Crystal  Symmetry  Theory  Mean atomic volume [Å³ per atom]  lab value
Ta4Fe3  P6/mmm, No. 191  r2SCAN  15.0  -
Ni3Zn4  P63/m, No. 176  r2SCAN  11.9  -
SbTeBr  Pnma, No. 62  r²SCAN+rVV10  32.9  -
Ca2TiTaO6  P21/m  r2SCAN  11.8  -
NaSrPS4  P21/m  r²SCAN+rVV10  24.1  -
Ca2Ni3O8  C2/m  r²SCAN+rVV10  10.9  -
BiAl(BO3)2  C2  r2SCAN  13.5  -
B-Ta2O5  C2/c, No. 15  r2SCAN  12.0  Ta2O5 (Pmmm): volume 12.73 Å³/atom (diffraction)
PbCuF6  P-1, No. 2  r²SCAN+U  13.7  -
Ga2SiTe  I-42d  r2SCAN  25.8  -
GdTiO3  Pnma  r2SCAN  11.7  -
CaCuBi  F-43m  r2SCAN  24.4  -